Calculated properties

formula, symmetry, system, functional, result, expt.
LaLiIn, P63/mmc, -, OFR2, density of states within about 0.2 eV of the Fermi level 0.891 states/eV per atom, -
Al₂CdZr, No. 123, lattice fixed to that of ZrGaAl₂, MACE-MPA-0 (machine-learned potential), shear modulus (Hill average) 88.59 GPa; Young's modulus (Hill average) 225.3 GPa; elastic constant C11 268.1 GPa; elastic constant C12 158.1 GPa; elastic constant C13 102.2 GPa; elastic constant C33 234.2 GPa, -
Sn₂Ni₅, No. 123, lattice fixed to that of Pt₅Sn₂, DFT (r2SCAN), bulk modulus 28 GPa, -
Zn₅Hg₂S₅Se₂, No. 160, -, PET-OMat-S (machine-learned potential), energy of formation -0.6 eV/atom, -
CdPdSr₂, No. 123, -, vdW-DF2, lowest optical phonon at the zone centre (negative if imaginary) 56.87 cm⁻¹, -
C₆H₁₀Br₂N₂Pt, No. 14, -, PBE0, theoretical band gap 4.7 eV, -
SnTa₂O₆, No. 12, -0.8% biaxial strain parallel to (001), DFT (r2SCAN), volume 14 Å³/atom, unstrained SnTa2O6 (Cc): volume 12.85 Å³/atom (diffraction)
Ag2InGaS4, P-3m1, -, HSEsol, theoretical band gap 1.8 eV, -
Sn₄CuPd₂, No. 166, +3% biaxial strain parallel to (112̄0), optB88-vdW, density of states within about 0.2 eV of the Fermi level 0.393 states/eV per atom, -
CoPt₄Fe₅, No. 123, -, HSEsol, volume 13 Å³/atom, -
Bi₅V₂O₁₂, No. 12, non-spin-polarized, DFT (PBEsol), energy relative to the ferromagnetic start 52.64 meV per V atom, -
CoMn, No. 221, "ε_[001] = +1.5%, uniaxial", DFT (r2SCAN), volume 12 Å³/atom, -
MgGdAsO, No. 129, -, hybrid DFT (HSE06), theoretical band gap 1.7 eV, -
palmierite-type Ba3Nb2O8, R-3m, -, DFT (r2SCAN), hole mass (harmonic mean over directions) 1.708 m_e, -
SnNiCo₂, No. 123, -, DFT (r2SCAN), density 9.406 g/cm³; mean distance to the nearest neighbour 2.550 Å; lattice constant a 3.606 Å; lattice constant c 4.008 Å; mean distance from the Sn site to its 12 nearest neighbours 2.647 Å, -
Hg2Al2SeTe3, C2, -, DFT (r2SCAN), volume 31 Å³/atom, -